compound, symmetry, case, method, remark, result, experiment
ordered InP0.5As0.5, "Pmn21, orthorhombic", -, r²SCAN, -, volume 27 Å3/atom, -
SnSi4C5, I-4m2, "neutral Si-on-C antisite (site 3 of 3), 50-atom cell", r²SCAN, -, calculated widest band gap in the vicinity of the Fermi level 0.846 eV; calculated HOMO-LUMO gap 0.846 eV, -
MgAgAs-type YAuPb, -, "(110) surface plane, slab thickness = 7.1 Å", GGA-PBEsol, -, mean density of states in a window of roughly ±0.2 eV centred on EF 0.945 states/eV per atom, -
WMoGe2, P-3m1, -, GGA-PBEsol, -, mean density of states in a window of roughly ±0.2 eV centred on EF 0.501 states/eV per atom, -
NbSnS4, "P2/m, monoclinic", "two-dimensional structure, 2-layer", PBE+D3(BJ), -, work function Φ 5.7 eV, -
In4Al3GaS4Se4, "Pm, monoclinic", -, r²SCAN+D4, doubtful: it includes the strain energy of another functional's geometry, InGaSSe–InAlSSe mixing energy (Pm endmembers as reference) -2.724 meV atom⁻¹, -
ordered Hf0.5Ti0.5O2, "I41/a, tetragonal", -, MACE-MPA-0 (machine-learned potential), -, ΔHf -3.4 eV/atom, "HfTiO4 (orthorhombic alpha-PbO2 type, disordered, Pbcn): formation enthalpy -2034 kJ/mol (powder, 298 K, oxide-melt solution calorimetry with tabulated oxide enthalpies)"
NiBr2, R-3m, -, HSE03, -, calculated band-gap energy 2.9 eV, "band gap 3.5 eV (single crystal, 100 K, photoconductivity)"
Cu3Se2, "Cm, monoclinic", -, GGA-PBEsol, -, mean density of states in a window of roughly ±0.4 eV centred on EF 0.568 states/eV per atom, -
AuInO2, R-3m, "neutral Au interstitial, 28-atom cell, from the pure elements", AM05, doubtful: it includes the strain energy of another functional's geometry, defect formation energy 2.5 eV, -
Ru2PtNi, "C2/m, monoclinic", "(010) surface plane, slab thickness = 8.1 Å", GGA-PBE, -, surface energy 2.4 J m⁻², -
ordered Ga0.5In0.5Sb, "P3m1, trigonal", "(11-20) surface plane, slab thickness = 4.4 Å", SevenNet-0 (machine-learned potential), -, surface energy 0.3 J m⁻², -